## AgCd2GaS4 [Pmn21]
r2SCAN results
V/N: 23 Å3/atom
measured: volume = 23.30 Å³/atom (293 K, diffraction)